Simulation summary

At the r²SCAN level, Nb3W2Mo2 (Fmm2) (under biaxial strain of +2.25% in the (001) plane, other dimensions fixed) shows a density of states within about 0.2 eV of the Fermi energy of 0.695 states/eV per atom, a strain energy of 25.53 meV/atom and a mean in-plane stress (negative in compression) of 10.76 GPa. According to PBE+D3(BJ), InTe (P-6m2) has a second-order elastic constant C33 of 32.80 GPa and a second-order elastic constant C44 of 11.11 GPa. At the GGA-PBE level, CuPt-ordered In2PAs shows a volume per atom of 27.8 A^3/atom. According to MACE-MPA-0 (machine-learned potential), Mn5C2 (C2/c) (+3% biaxial strain in the (001) plane) has a strain energy of 17.14 meV/atom and a mean in-plane stress (negative in compression) of 9.661 GPa. At the PBE+D3(BJ) level, WVS4 (P-3m1) shows a net magnetic moment μ of 0.13 μB/atom. According to MS2, LiCo3C (Pm-3m) (ISPIN = 1) has a calculated bandgap energy of 0.00 eV. According to GGA-PBE, SnGe4O5 (I4/mmm) has a ΔEf of -0.89 eV atom⁻¹. At the r²SCAN+D3(BJ) level, GaAl2N3 (P3m1) ([0001] axis strained uniaxially by +1%) (remark: doubtful) shows a mh* (harmonic average over directions) of 0.580 m₀. At the GGA-PBEsol level, NbAl2 (I4/mmm) shows a density of states within about 0.2 eV of the Fermi energy of 0.731 states/eV per atom and a mean magnitude of the group velocity on the Fermi surface of 4.417 10⁵ m/s. At the GGA-PBE level, Co2Cu (I4/mcm) shows a unit cell dimension a of 5.601 Å, a unit-cell parameter c of 4.554 Å, a ρ_calc of 8.435 g/cm3 and an average nearest-neighbour interatomic distance of 2.254 Å. According to SevenNet-0 (machine-learned potential), Ba2GeO4 (Pnma) has a volume per atom of 17.7 A^3/atom. According to r²SCAN, MoMn2Si (Fm-3m) has a density of states within about 0.2 eV of the Fermi energy of 0.366 states/eV per atom and a mean magnitude of the group velocity on the Fermi surface of 2.368 10⁵ m/s. At the GGA-PBE level, ceria (CeO2) ([110] axis strained uniaxially by -1%) (remark: without LO-TO splitting) shows a top zone-centre optical mode of 422 1/cm. In the lab, unstrained CeO2 (fluorite, Fm-3m) shows a highest zone-centre phonon of 465 cm⁻¹. At the SCAN level, Pb2HfTiO6 (I4mm) shows a mh* (harmonic average over directions) of 0.526 m₀. At the GGA-PBEsol level, Hf2VN3 (P2/m) (under biaxial strain of -1.2% in the (001) plane) shows a maximum first-shell bond length around hafnium of 2.249 Å and a lattice strain perpendicular to the (001) planes of 1.005 %. According to GGA-PBE, LiSrIn3P4 (P-43m) has a mh* (harmonic average over directions) of 0.201 m₀.